When KCaF3 (Pnma) is measured, the band gap is 10.86 eV. According to GW (G0W0@PBE), cubic potassium calcium trifluoride has a calculated bandgap energy of 9.93 eV.
When PtS (tetragonal, B17, P42/mmc) is measured, the band gap is 0.64 eV (polycrystal, thermal gap, p-type). According to HSE06@PBE, tetragonal platinum monosulfide (at 10 GPa) has a calculated bandgap energy of 1.45 eV.
According to HSE06@PBE, antifluorite disodium telluride has a calculated bandgap energy of 2.84 eV.
Measurements on YVO4 (I41/amd) find a band gap of 3.8 eV. At the GGA-PBE level, YVO4 [I41/amd] shows a calculated bandgap energy of 2.80 eV.
According to PBE0@PBE, dolomite-type SrB2SnO6 [R-3, rhombohedral] has a calculated bandgap energy of 6.48 eV.
According to DFT-LDA, GaScN2 [R3m, rhombohedral] has a calculated bandgap energy of 2.17 eV.
In the lab, GaP (F-43m) at ambient pressure shows a band gap of 2.26 eV (300 K). According to HSE06@PBE, cubic gallium(III) phosphide (at 2 GPa) has a calculated bandgap energy of 2.19 eV.
At the r²SCAN+rVV10 level, orthorhombic silicon(IV) sulfide (-1.2% biaxial strain in the (100) plane) shows a calculated bandgap energy of 2.95 eV.
Experimentally, ZrO2 (P42/nmc) has a band gap of 5.8 eV (tetragonal). According to DFT-LDA, tetragonal zirconium oxide has a calculated bandgap energy of 3.90 eV.
Experiment gives unstrained AlSb (zincblende, F-43m) a band gap of 1.65 eV. At the GW (G0W0@PBE) level, B3 aluminium antimonide (+1.5% biaxial strain in the (001) plane) shows a calculated bandgap energy of 1.45 eV.
In experiments on C (diamond, Fd-3m), the band gap is 5.47 eV (undoped). According to GW (G0W0@PBE), C [Fd-3m] (+1.6% uniaxial strain along [001]) has a calculated bandgap energy of 5.23 eV.
At the HSEsol level, rock salt barium monotelluride (+0.75% uniaxial strain along [110]) shows a calculated bandgap energy of 2.18 eV.
In the lab, Rb2Te (phase not stated) shows a band gap of 3.3 eV. At the PBEsol+D3 level, cubic dirubidium telluride shows a calculated bandgap energy of 2.05 eV.
When Hf (P63/mmc) at ambient pressure is measured, the band gap is 0 eV (a metal, no gap). At the GGA-PBE level, hcp Hf [P63/mmc] (at 3 GPa) shows a calculated bandgap energy of 0.00 eV.
In experiments on unstrained ZnSe (zincblende, F-43m), the band gap is 2.7 eV (298 K). According to PBE0@PBE, sphalerite zinc(II) selenide (+1% biaxial strain in the (001) plane) has a calculated bandgap energy of 3.03 eV.
In experiments on SrCl2 (Fm-3m), the band gap is 7.5 eV. According to HSE06@PBE, cubic strontium dichloride has a calculated bandgap energy of 6.68 eV.